At the r²SCAN+D4 level, VTe2 (P-3m1) shows a volume of 26 Å3/atom. As measured, VTe2 (C2/m) has a volume of 24.47 Å³/atom (diffraction).
At the r2SCAN level, orthorhombic MoLi2Te3 (Cmc2_1) shows a volume of 26 Å3/atom.
At the r2SCAN level, triclinic NbMg3O5 (P1) shows a volume of 10 Å3/atom.
At the r²SCAN+rVV10 level, rhombohedral ReGaI6 (R3m) shows a volume of 43 Å3/atom.
At the r2SCAN level, monoclinic GaLaSiO5 (C2/c) (spin polarisation off) shows a volume of 12 Å3/atom.
According to r2SCAN, Mo9Ge (P4/mmm) has a volume of 15 Å3/atom.
According to HSE06, Sr2IrO5 (P21/c) has a volume of 14 Å3/atom.
At the r²SCAN+rVV10 level, monoclinic SnIn2O4 (P2_1/c) shows a volume of 14 Å3/atom.
At the r2SCAN level, Sr3V2MoGe3 (Pmma) shows a volume of 24 Å3/atom.
At the r2SCAN level, monoclinic Sn2AlCu (C2) shows a volume of 24 Å3/atom.
According to r²SCAN+rVV10, hexagonal Be2ZnTe3 (P6_3/mmc) has a volume of 27 Å3/atom.
According to r²SCAN+rVV10, SnIrO4 (Pmmm) has a volume of 11 Å3/atom.
At the r²SCAN+U level, triclinic TaMnBaO5 (P-1) shows a volume of 14 Å3/atom.
According to r²SCAN+rVV10, tetragonal Bi2PrO4Cl (P4/mmm) has a volume of 17 Å3/atom. Measurements on it find a volume of 17.28 Å³/atom (diffraction).
At the r2SCAN level, triclinic Cu5Ag4O10 (P-1) shows a volume of 12 Å3/atom.
At the r2SCAN level, tetragonal Ti2Cr2La3Sr2N10 (I4/mmm) shows a volume of 14 Å3/atom.
At the r2SCAN level, orthorhombic ZnSr (Cmcm) shows a volume of 31 Å3/atom.
At the HSE06 level, monoclinic Mg2Si2AsP3 (C2) shows a volume of 21 Å3/atom.
According to r2SCAN, tetragonal Sr2C (P4/mmm) has a volume of 36 Å3/atom.
At the r2SCAN level, triclinic Ni2WV (P-1) shows a volume of 12 Å3/atom.
According to r2SCAN, tetragonal Sn2La2Te (I4/mmm) has a volume of 32 Å3/atom.
At the r²SCAN+rVV10 level, monoclinic HfFeNS2 (C2/m) shows a volume of 17 Å3/atom.
At the r²SCAN+U+rVV10 level, orthorhombic Nb2FeO7 (Cmmm) shows a volume of 13 Å3/atom.
According to r2SCAN, tetragonal CdNaOF (P4/mmm) has a volume of 13 Å3/atom.
According to r2SCAN, orthorhombic RuInO4 (Cmmm) has a volume of 12 Å3/atom.
According to r²SCAN+U+rVV10, monoclinic Cr2Cu3F17 (C2/m) has a volume of 11 Å3/atom.
According to r2SCAN, monoclinic CsO4Cl (Cm) has a volume of 23 Å3/atom. In the lab, CsO4Cl (F-43m) shows a volume of 21.01 Å³/atom (diffraction).
According to r2SCAN, orthorhombic Zr2HfO6 (Pca2_1) has a volume of 11 Å3/atom.
According to r2SCAN, Mg3Ni2Fe7O15F (R3m) has a volume of 11 Å3/atom.
At the r2SCAN level, Mg2Cr5C3 (R-3m) shows a volume of 12 Å3/atom.
According to r2SCAN, GeN (P-1) has a volume of 14 Å3/atom.
According to r²SCAN+rVV10, Ag5S3 (I4/m) (no spin) has a volume of 20 Å3/atom.